With PBEsol, we obtain for the (100) surface of tetragonal TlS (I4/mcm) (3.8 Å film) a computed bandgap energy of 0.98 eV. Experimentally, bulk TlS (I4/mcm) has a band gap of 1.1 eV (single crystal).
Calculations on a Si-for-B substitution (Si_B) in B2 Li2 S5 (Cmcm, no. 63) (1/8 substitution) with r2SCAN yield a substitutional energy of 0.48 eV.
With r2SCAN, we obtain for a (010) slab of Cu1 Ni1 S3 Sb1 (P212121, no. 19) (11.1 Å thick) a specific surface energy of 0.66 J m-2.
With r2SCAN, we obtain for Au2 La3 Mg3 Pd1 (P31m, no. 157) an average DOS within approximately ±0.4 eV of the Fermi level of 0.815 states/eV per atom.
With r2SCAN, we obtain for a (10-10) slab of Au1 In1 Sc1 (P-62m, no. 189) (17.6 Å thick) an average DOS within approximately ±0.2 eV of the Fermi level of 0.510 states/eV per atom.
Calculations on Al1 Ga2 La1 Pt1 (Imm2, no. 44) with PBEsol yield a K0 of 100 GPa.
Calculations on a Ni-for-Co substitution (Ni_Co) in Co1 Ru1 V6 (Pm-3, no. 200) (1/4 substitution) with PBEsol yield a substitutional energy of 0.13 eV.
With PET-OMat-S (machine-learned potential), we obtain for Ni3 Sc2 Y1 (P4/mmm, no. 123) a formation energy per atom of -0.45 eV/atom.
Calculations on Sr2Au3Ag (Cm) with PBEsol yield a cell volume per atom of 23.9 Å³/atom.
With r2SCAN, we obtain for Hg1 Na1 Se1 (C2/m, no. 12) a cell volume per atom of 28.6 Å³/atom.
Calculations on a (001) slab of Pd8 Pt1 Sn2 (Immm, no. 71) (11.8 Å thick) with r2SCAN yield a work function φ of 4.82 eV.
Calculations on a (11-20) film of TiVC2 (about 7 Å thick (on the ordered crystal's own axes)) with r2SCAN (remark: doubtful) yield a work function φ of 4.06 eV.
Calculations on Mg2 N3 Ta1 (C2/c, no. 15) with HSEsol yield an electron effective mass of 0.57 mₑ.
With PBEsol, we obtain for a (11-20) slab of Ag6 O6 Te1 (R-3, no. 148) (5.1 Å thick) a work function φ of 5.04 eV.
With SOGGA, we obtain for a (110) slab of Au4 Ca3 Ge2 (C2/m, no. 12) (8.2 Å thick) an average DOS within approximately ±0.2 eV of the Fermi level of 0.420 states/eV per atom.
Calculations on a (100) slab of Al2 Pt1 Y1 Zn1 (I4mm, no. 107) (10.2 Å thick) with HSE06 yield a work function φ of 4.20 eV.